First-principles data

crystal	symmetry	case	functional	volume [Å³/atom]	experimental value
CH6CdI3N3	P2_1/c, no. 14	-	r2SCAN+rVV10	18.1	-
BaZr0.762Sn0.238O3	Pm-3m, no. 221	randomly mixed alloy	DFT-r2SCAN	14.7	-
Co2Mn0.5Hf0.5Sn	Fm-3m, no. 225	randomly mixed alloy	DFT-r2SCAN	14.2	-
MgV1.5Cr0.5O4	I4_1/a, no. 88	randomly mixed alloy	r2SCAN+U	10.6	-
AgC2O2	P2_1/c, no. 14	-	r2SCAN+rVV10	11.8	-
La0.267Y0.733Ir3B2	P6/mmm	random alloy	DFT-r2SCAN	13.5	-
α-Fe2O3	-	-	r2SCAN+U	10.1	volume 10.06 Å³/atom (diffraction)
BaPRu	P4/nmm, no. 129	-	r2SCAN+rVV10	26.9	-